DFT results

Formula & Symmetry & expt. & Method & Volume per atom [Å3/atom] \\
\hline
In$_2$MoS$_2$ & P6$_3$/mmc & - & vdW-DF-cx & 21 \\
LaAlN$_2$ & P3$_1$ & - & HSE06 & 14 \\
BeSiS$_3$ & I$\bar{4}$2d & - & r²SCAN+rVV10 & 18 \\
orthorhombic neodymium orthoborate & - & volume = 11.73 Å³/atom (diffraction) & r²SCAN & 12 \\
Bi$_5$Pd$_2$Ge$_3$Sb$_5$O$_{30}$ & P312 & - & r²SCAN+rVV10 & 13 \\
Sc$_3$Hf$_4$Ir$_4$Pt$_3$Sb$_7$ & R3m & - & r²SCAN & 21 \\
Ba$_6$Mg$_{12}$Bi$_{11}$Sb & P31m & - & r²SCAN & 34 \\
Ca$_2$Y$_2$TeSe$_3$ & R$\bar{3}$m & - & r²SCAN & 26 \\